With GGA-PBEsol, we obtain for CaCN2 (space group R-3m) a computed band gap of 3.52 eV. As measured, Ta2O5 (phase not stated) has a band gap of 4.2 eV (300 K). Calculations on Ta2O5 (space group C2/m) with HSE06+D3 yield a computed band gap of 3.86 eV. With HSE, we obtain for Mg₂Al₂Se₅ (space group No. 164) a computed band gap of 2.12 eV. Calculations on Mg₂NbBO₆ (space group No. 62) with HSE yield a computed band gap of 5.33 eV. Calculations on Sr₃Al₂As₄ (space group No. 15) with HSE yield a computed band gap of 1.78 eV. Calculations on Sc₃SnN (space group No. 221) with r²SCAN yield a computed band gap of 0.00 eV. Calculations on MgZnTiO₄ (space group No. 74) with r²SCAN yield a computed band gap of 2.64 eV. When IrTe2 (C2/m) is measured, the band gap is 0 eV (a metal, no gap). With r²SCAN, we obtain for IrTe2 (space group P-3m1) a computed band gap of 0.00 eV.